DFT results

Q: What does SevenNet-0 (machine-learned potential) give for Ga₅InP₅Sb [P3m1] (+2.4% isotropic strain within the (0001) plane)?
A: The volume is 23.7 A^3/atom.

Task: estimate the r2SCAN+D3(BJ) result for ordered Mo₀.₅W₀.₅SSe [Cm].
Answer: volume 19.2 A^3/atom

Q: What does PBEsol+D3 give for tetragonal silicon disulfide (remark: doubtful: it relaxed to a cell whose proportions differ from the given one's by over 8%)?
A: The volume is 20.6 A^3/atom.
As measured, it has a volume of 21.34 Å³/atom (diffraction).

Task: estimate the LDA result for CrB-type ZrAl [Cmcm].
Answer: volume 18.7 A^3/atom